Computed values

1. Na2Mn2OS2 (I4/mmm): r2SCAN+rVV10 theoretical minimum direct energy gap 1.91 eV
2. NaRuO3 (Fd-3m): r2SCAN theoretical minimum direct energy gap 0.51 eV
3. cubic MoSCl (F-43m): HSE06 theoretical minimum direct energy gap 1.86 eV
4. orthorhombic AlHfO2N (Pnma): HSE06 theoretical minimum direct energy gap 5.43 eV, density ρ 8.57 g/cm^3, energy above the convex hull of competing phases 163 meV atom⁻¹
5. double perovskite Sr2NiIrO6 (P21/c): r2SCAN+U theoretical minimum direct energy gap 0.86 eV
6. rhombohedral NaVF6 (R-3): r2SCAN theoretical minimum direct energy gap 3.42 eV
7. rhombohedral FeScF6 (R-3): HSE06 theoretical minimum direct energy gap 5.61 eV
8. triclinic Ca2H(BH4)3 (P1): HSE06 theoretical minimum direct energy gap 5.42 eV
9. rhombohedral Lu3AlO6 (R-3): HSE06 theoretical minimum direct energy gap 6.26 eV, density ρ 8.65 g/cm^3, energy above the convex hull of competing phases 34 meV atom⁻¹
10. LiMg2InTe4 (Cmc21): r2SCAN+rVV10 theoretical minimum direct energy gap 1.74 eV
11. hexagonal Cs2PbF6 (P63mc): HSE06 theoretical minimum direct energy gap 5.80 eV
12. tetragonal AgGaGeSe4 (I-4): HSE06 theoretical minimum direct energy gap 2.29 eV [measured: Ag0.5Ga0.5Ge0.5Se2 (alloy, I-42d): band gap 1.85 eV (optical absorption)]
13. BiB2O3F3 (P1): HSE06 theoretical minimum direct energy gap 6.16 eV, density ρ 4.64 g/cm^3, energy above the convex hull of competing phases 0 meV atom⁻¹
14. Cs2HgF4 (I4/mmm): HSE06 theoretical minimum direct energy gap 5.25 eV, density ρ 5.63 g/cm^3, energy above the convex hull of competing phases -21 meV atom⁻¹
15. Mg2ZnWO6 (R3): HSE06 theoretical minimum direct energy gap 4.73 eV, density ρ 6.21 g/cm^3
16. ideal β-cristobalite GeO2: HSE06 theoretical minimum direct energy gap 5.01 eV, density ρ 2.80 g/cm^3 [measured: GeO2 (rutile, P42/mnm): band gap 4.6 eV (single crystal, spectroscopic ellipsometry); GeO2 (α, tetragonal, P42/mnm): density 6.239 g/cm³ (293 K)]